DFT results

HfSnO4 in I41/amd by rSCAN → conduction-band effective mass 0.39 m_0
Cu2Pt2NiAl5 in Amm2 by r2SCAN → bulk modulus B 165 GPa
Pd2Ni3 in R-3m by r²SCAN+rVV10 → magnetization M 0.6 μB per atom
YTi2Co3 in P4/mmm, (110) surface, 4.2 Å film by vdW-DF-C09 → work function 3.1 eV
Hf4TiCN4 in I4/m, neutral native C interstitial, 30-site supercell, all Δμ = 0 relative to the elemental phases by TM (remark: doubtful: it includes the strain energy of another functional's geometry) → energy of formation 3.8 eV
Zr3AlC2 MAX phase in P63/mmc, Pb substituting for Zr (6-fold site), 1 in 18 by r2SCAN → substitution energy E_sub 7.8 eV
Fe2AlB2 in Cmmm by optB88-vdW → DOS near E_F (about ±0.4 eV) 0.487 states/eV per atom, spin polarization P close to the Fermi level -3.14 %, maximum local spin moment 1.211 Bohr magnetons; vs experimental value: ordered moment = 1.4 μB (orthorhombic AlFe2B2 type, for Fe, neutron powder diffraction)
Ti4RhAg, slab model of the (110) surface, around 8 Å in thickness by PBEsol → calculated energy band gap 0.0 eV
(110)-oriented Ta3W5 surface in P4/mmm, 4.5 Å thick film by r2SCAN → calculated energy band gap 0.0 eV
pentacopper silicide in P-62m, neutral Si monovacancy, Si-rich case, periodic cell with 36 atoms by r²SCAN+D4 → energy of formation 1.6 eV
Ba4Mg4AlGa3 in I4mm by HSE06 → calculated energy band gap 0.0 eV
Pd13Ni2 in P-1, neutral Pd on the Ni site, 30-atom simulation cell by r²SCAN+rVV10 → DOS near E_F (about ±0.4 eV) 1.181 states/eV per atom, spin polarization P close to the Fermi level -37.10 %, net spin magnetic moment per cell 13.08 Bohr magnetons, maximum local spin moment 1.263 Bohr magnetons
ScInS3, neutral Sc monovacancy in a sheet, 20-atom simulation cell by TASK (remark: doubtful: the cell, or its vacuum, may be too small for this result) → CBM depth below vacuum 5.5 eV
Y8GaSe4S3 in R-3m by TM (remark: doubtful: it includes the strain energy of another functional's geometry) → ΔE_f -1.9 eV/atom
titanium(II) telluride in I41md, neutral Te monovacancy, Ti-rich case, periodic cell with 36 atoms by PET-OMat-S (machine-learned potential) → energy of formation 2.3 eV
(110)-oriented HfZrMoZn surface in F-43m, 4.7 Å thick film by v2-sregTM → work function 4.2 eV
(110)-oriented NbCr surface in Pm-3m, 10.8 Å thick film by rVV10 → DOS near E_F (about ±0.2 eV) 1.197 states/eV per atom
InAl3P2Sb2 in P3m1 by HISS+SOC → calculated energy band gap 1.0 eV
(010)-oriented CoPdNi3 surface in Cm, 5.1 Å thick film by HSE06 (remark: doubtful: it includes the strain energy of another functional's geometry) → surface formation energy 1.6 J m⁻²
Mg6MnO8 in Fm-3m, neutral O vacancy (6-fold site), 30-atom cell by LDA (remark: doubtful: the moment doesn't fit the electron count, so bands are partly filled on this k-mesh) → net spin magnetic moment per cell 5.875 Bohr magnetons, maximum local spin moment 2.555 Bohr magnetons
Ag2InSnTe4 in I-42m, Bi replacing Ag, 1-in-8 replacement by HSEsol → DOS near E_F (about ±0.4 eV) 0.234 states/eV per atom
Sc5PS4 in Immm, (001) surface, 9.1 Å film by HSE06 → calculated energy band gap 0.0 eV
In3GaP4 in P-4m2 by LDA → calculated maximum bandgap in the neighbourhood of the Fermi energy 0.651 eV, calculated energy gap between occupied and unoccupied states 0.651 eV; vs experimental value: In0.75Ga0.25P (P63mc): band gap = 1.6 eV (nanostructure, 10 K, photoluminescence assigned to band-to-band emission)
RbAlS2 in Ama2, (110) surface, 5.2 Å film by SevenNet-0+D3(BJ) (machine-learned potential) → surface formation energy 0.6 J m⁻²